{"compound": "Al2SeTe2", "space_group": "R-3m", "method": "PBE+D3(BJ)", "mean atomic volume [A^3/atom]": 24.6}
{"compound": "monoclinic BaSrTi2O6 (BST50)", "space_group": "No. 8", "system": "shear strain of +4.5% between the [100] and [010] directions", "method": "HSE03", "calculated direct band gap [eV]": 3.611, "observed": "BaSrTi2O6 (alloy, Pm-3m): smallest direct gap 3.96 eV (film, optical transmittance)"}
{"compound": "monoclinic Al3Sc2B3N8", "space_group": "No. 6", "method": "PET-OMat-S+D3(BJ) (machine-learned potential)", "lowest zone-centre optic mode frequency (negative when imaginary) [cm^-1]": -307.1}
{"compound": "berlinite (aluminum phosphate)", "space_group": "No. 152", "system": "10 GPa", "method": "PET-OMat-S (machine-learned potential)", "mean atomic volume [A^3/atom]": 11.1, "observed": "AlPO4 (P3221) at ambient pressure: volume 12.88 Å³/atom (298 K, diffraction)"}
{"compound": "rhombohedral Lu2O3 (lutetium oxide)", "space_group": "No. 148", "method": "GGA-PBE", "bulk modulus [GPa]": 121, "observed": "Lu2O3 (Ia-3): bulk modulus 144 GPa (powder, equation of state)"}
{"compound": "trigonal cobalt iridium silicide (CoIr2Si6)", "space_group": "No. 164", "system": "uniaxial strain ∥ [1-100]: -2%", "method": "optB86b-vdW", "mean atomic volume [A^3/atom]": 14.6}
{"compound": "monoclinic Cr2V2O3F9", "space_group": "No. 5", "method": "PBE+U", "mean atomic volume [A^3/atom]": 12.9}
{"compound": "monoclinic Mg3Al3InSc2O12", "space_group": "No. 8", "system": "(001)-plane biaxial strain: +1.5%", "method": "r2SCAN meta-GGA", "lattice constant a [Å]": 5.724, "unit-cell edge length b [Å]": 9.914, "length of lattice vector c [Å]": 8.424, "theoretical density [g/cc]": 3.927, "average nearest-neighbor distance ⟨dNN⟩ [Å]": 1.933, "shortest center-to-vertex distance in the O coordination polyhedron [Å]": 1.830}
{"compound": "monoclinic MgGeO3 (magnesium metagermanate)", "space_group": "No. 12", "system": "(001)-plane biaxial strain: -1%", "method": "revPBE+D3(BJ)", "calculated E_gap [eV]": 3.04, "observed": "unstrained MgGeO3 (Pbca): optical gap 5.68 eV (polycrystal, 295 K, diffuse reflectance)"}
{"compound": "rhombohedral gallium telluride (Ga7Te10)", "space_group": "No. 155", "system": "6 GPa", "method": "r2SCAN meta-GGA", "calculated direct band gap [eV]": 1.086}
{"compound": "orthorhombic Mn-Pt-Ni compound Mn2PtNi5", "space_group": "No. 47", "system": "uniaxial strain ∥ [100]: +2%", "method": "r2SCAN meta-GGA", "near-Fermi-level density of states (DOS, window half-width ≈ 0.2 eV) [states/eV per atom]": 0.512, "spin polarisation in the vicinity of the Fermi level [%]": -18.47, "largest local magnetic moment (spin contribution) [μB]": 3.657}
{"compound": "1T-platinum diselenide", "space_group": "No. 164", "system": "(0001)-plane biaxial strain: +3%", "method": "DFT-LDA", "near-Fermi-level density of states (DOS, window half-width ≈ 0.2 eV) [states/eV per atom]": 0.261}
{"compound": "hexagonal La-Zn-Ga compound LaZnGa", "space_group": "No. 187", "method": "GGA-PBE", "near-Fermi-level density of states (DOS, window half-width ≈ 0.2 eV) [states/eV per atom]": 0.925, "mean Fermi speed [10⁵ m/s]": 3.236}
{"compound": "orthorhombic PbSrAsI", "space_group": "No. 25", "method": "revPBE", "remark": "doubtful: it includes the strain energy of another functional's geometry", "ΔEf [eV atom⁻¹]": -0.71}
{"compound": "monoclinic B2NSb", "space_group": "No. 12", "method": "r2SCAN meta-GGA", "calculated E_gap [eV]": 0.00}
{"compound": "ScInN2", "space_group": "R-3m", "method": "GGA-PBE", "remark": "without LO-TO splitting", "highest optical phonon frequency at Γ [cm^-1]": 563}
{"compound": "BaSrZr2O6", "space_group": "Amm2", "method": "PBE+U", "calculated direct band gap [eV]": 3.566}
{"compound": "monoclinic PbGe3Si2N8", "space_group": "No. 6", "system": "uniaxial strain ∥ [010]: -1.2%", "method": "PET-MAD-S 1.6 (machine-learned potential)", "mean atomic volume [A^3/atom]": 12.4}
{"compound": "orthorhombic TiSiO4 (titanium orthosilicate)", "space_group": "No. 65", "system": "uniaxial strain ∥ [100]: -1.5%", "method": "r²SCAN0", "calculated E_gap [eV]": 3.76}
{"compound": "monoclinic titanium palladium nickel silicide (Ti4PdNi3Si4)", "space_group": "No. 6", "method": "MACE-MPA-0 (machine-learned potential)", "bulk modulus [GPa]": 161}
{"compound": "FeNiO2", "space_group": "C2/m", "method": "GGA-PBE", "remark": "doubtful", "near-Fermi-level density of states (DOS, window half-width ≈ 0.4 eV) [states/eV per atom]": 0.711}
{"compound": "orthorhombic GeSc2Te4", "space_group": "No. 66", "method": "GGA-PBE", "remark": "doubtful: the gap is so narrow that the bands may be inverted", "hole effective mass (harmonic mean over directions) [mₑ]": 0.279}
{"compound": "η2-CuAl", "space_group": "No. 12", "method": "GGA-PBEsol", "near-Fermi-level density of states (DOS, window half-width ≈ 0.2 eV) [states/eV per atom]": 0.216}
{"compound": "corundum-type In2O3", "space_group": "R-3c", "method": "RPBE", "stiffness matrix element C33 [GPa]": 178.3, "stiffness matrix element C44 [GPa]": 51.65}
{"compound": "beta-MoGe2", "space_group": "I4/mmm", "system": "+1% biaxial strain in the (001) plane, other dimensions held", "method": "GGA-PBE", "remark": "without LO-TO splitting", "highest optical phonon frequency at Γ [cm^-1]": 254}
{"compound": "MgCdZn2Te4", "space_group": "Cm", "method": "MACE-MPA-0 (machine-learned potential)", "modulus of rigidity (Hill average) [GPa]": 15.87, "VRH Young's modulus [GPa]": 42.02}
{"compound": "trigonal Al4YBN6", "space_group": "No. 156", "system": "12 GPa", "method": "HSE06@PBE", "calculated E_gap [eV]": 4.00}
{"compound": "monoclinic silver indium bismuth antimonide (Ag3In3BiSb)", "space_group": "No. 6", "method": "revPBE", "near-Fermi-level density of states (DOS, window half-width ≈ 0.2 eV) [states/eV per atom]": 0.426}
{"compound": "monoclinic Al2Ga4As5Sb", "space_group": "No. 6", "method": "RPBE+D3", "electron band mass [mₑ]": 0.04}
{"compound": "B2Al2P3As", "space_group": "Amm2", "method": "GGA-PBEsol", "theoretical density [g/cc]": 3.107, "average nearest-neighbor distance ⟨dNN⟩ [Å]": 2.124, "lattice constant a [Å]": 3.527, "unit-cell edge length b [Å]": 7.001, "length of lattice vector c [Å]": 10.54, "avg. NN distance at the B site (4 neighbors) [Å]": 2.071}
{"compound": "ScNbO4", "space_group": "P-4m2", "method": "revPBE", "calculated E_gap [eV]": 1.91, "observed": "ScNbO4 (P2/c): optical gap 4.8 eV (from a fit with excitons, not a Tauc plot, at room temperature, by diffuse reflectance, on a powder)"}
{"compound": "body-centered cubic tungsten", "system": "(110)-plane biaxial strain: -1.5%", "method": "GGA-PBE", "near-Fermi-level density of states (DOS, window half-width ≈ 0.2 eV) [states/eV per atom]": 0.449, "mean Fermi speed [10⁵ m/s]": 8.413}